NiAs-type nickel bismuthide in P63/mmc by r2SCAN+SOC → density of states within about 0.2 eV of the Fermi energy 0.664 states/eV per atom, mean Fermi speed 5.328 10⁵ m/s
AgScSe2 in P4/mmm by rSCAN → density of states within about 0.2 eV of the Fermi energy 0.318 states/eV per atom, mean Fermi speed 4.913 10⁵ m/s
antiperovskite La3InC by DFT-PBE → density of states within about 0.2 eV of the Fermi energy 0.728 states/eV per atom
BiFeS3 in R3m, pressure: 4 GPa by revPBE → density of states within about 0.2 eV of the Fermi energy 0.568 states/eV per atom, spin polarization ratio near the Fermi energy -43.31 %, largest single-site spin moment (m_max) 1.837 μ_B
HfTa in P4/mmm, on the lattice of NbTa by DFT-PBE → density of states within about 0.2 eV of the Fermi energy 1.351 states/eV per atom
ZrMoSi in P-62m, with the lattice vectors of ZrRuSi by TPSS → density of states within about 0.2 eV of the Fermi energy 0.993 states/eV per atom
Nb3TiN4 in P-6m2 by DFT-PBEsol → density of states within about 0.2 eV of the Fermi energy 0.354 states/eV per atom
NbW6 in C2/m by WC → density of states within about 0.2 eV of the Fermi energy 0.382 states/eV per atom
NbO2 in Fm-3m, at 6 GPa by WC → density of states within about 0.2 eV of the Fermi energy 1.164 states/eV per atom, mean Fermi speed 1.920 10⁵ m/s
WTi3CN3 in P3m1, ε_[11-20] = +1.5%, uniaxial by DFT-PBE → density of states within about 0.2 eV of the Fermi energy 0.682 states/eV per atom, strain energy Es 3.137 meV/atom, uniaxial stress (tension positive) 6.454 GPa
Sr2PdWO6 in Fm-3m, with the lattice vectors of Sr2NiWO6 by DFT-PBEsol → density of states within about 0.2 eV of the Fermi energy 0.271 states/eV per atom
PtCo2Ni in P4/mmm by WC → density of states within about 0.2 eV of the Fermi energy 1.072 states/eV per atom, mean Fermi speed 3.190 10⁵ m/s, spin polarization ratio near the Fermi energy -66.14 %, largest single-site spin moment (m_max) 1.838 μ_B
Ta2WC3 in I4/mmm by AM05 → density of states within about 0.2 eV of the Fermi energy 0.381 states/eV per atom
GaAlNAs in P3m1 by rev-vdW-DF2 → density of states within about 0.2 eV of the Fermi energy 0.151 states/eV per atom, mean Fermi speed 3.913 10⁵ m/s
rock-salt chromium mononitride in Fm-3m by DFT-PBE (remark: not the ground state; doubtful) → density of states within about 0.2 eV of the Fermi energy 0.974 states/eV per atom, Voigt–Reuss–Hill shear modulus 117.1 GPa, modulus of elasticity (Hill average) 298.2 GPa, elastic stiffness c12 130.3 GPa, elastic stiffness c44 107.2 GPa, ν (Hill average) 0.273; vs expt.: Young's modulus = 400 GPa (B1-NaCl); CrN (Fm-3m): Poisson's ratio = 0.22 (film)
TaNb3As2P2 in Cm, -1% biaxial strain in the (001) plane by revPBE → density of states within about 0.2 eV of the Fermi energy 0.169 states/eV per atom